r²SCAN gives ZrHfCd2N4 [Imma, orthorhombic] (ordered Imma structure with 46% unlike-atom pairs) a total-energy difference E − E(ordered P2/m) of 5.118 meV atom⁻¹. HSE06@PBE gives Ga2BaTe4 [Cccm, orthorhombic] a calculated band gap Eg of 1.24 eV. LDA predicts that Au2Mn [I4/mmm, tetragonal] has a V/N of 15.5 Å³ per atom. r2SCAN+rVV10 gives In2Pd5 [Cccm, orthorhombic] an electronic density of states near the Fermi level (within about 0.4 eV) of 0.335 states/eV per atom. r²SCAN gives Al2B6N5P3 [P3m1, trigonal] (-2% uniaxial deformation along [1-100]) a median photon energy hν for optical transitions of 7.732 eV, an elastic strain energy of 4.730 meV atom⁻¹ and a uniaxial stress (tension positive) of -8.172 GPa. DD-PBE0 predicts that SrBaLiO6At [F-43m, cubic] has a calculated direct gap Eg,dir of 2.907 eV. PBEsol+DMFT gives PbZnNi6 [P-6m2, hexagonal] a maximum dynamically screened moment of a d shell in the paramagnetic state of 0.182 μB, a largest instantaneous d-electron local moment of 0.988 μB and a quasiparticle mass enhancement 1/Z of 1.878. LDA gives CuOF [Pna21, orthorhombic] an electronic density of states near the Fermi level (within about 0.4 eV) of 0.635 states/eV per atom and a maximum local spin moment of 0.000 μB. HSE gives Ga3ZnCo4 [P4/mmm, tetragonal] a heat of formation of -0.01 eV per atom. PET-OMat-S (machine-learned potential) predicts that CeCs2I6 [Fm-3m, cubic] has a V/N of 50.7 Å³ per atom. r²SCAN gives Cu2Co5Cr [I4/mmm, tetragonal] (remark: doubtful) a bulk elastic modulus of 176 GPa. r²SCAN gives Zr2TiC2 [Immm, orthorhombic] (biaxially strained by +3% in the (001) plane) a maximum first-shell bond length around titanium of 2.245 Å and a strain component in the direction normal to (001) of -1.154 %. HISS predicts that hafnium nitride [P63/mmc, hexagonal] (-0.75% uniaxial deformation along [0001]) has a V/N of 11.4 Å³ per atom. As measured, unstrained HfN (Fm-3m) has a volume of 11.53 Å³/atom (diffraction). GGA-PBEsol gives AlCoIrMn [P4/nmm, tetragonal] (+0.8% uniaxial deformation along [001]) a magnetic moment per atom of 1.05 μ_B/atom. BEEF-vdW predicts that Zn2Ag3Nb [P4/mmm, tetragonal] has an electronic density of states near the Fermi level (within about 0.2 eV) of 0.460 states/eV per atom. HSE gives Y2MgSiO6 [R-3, rhombohedral] a conduction-band effective mass of 1.21 mₑ.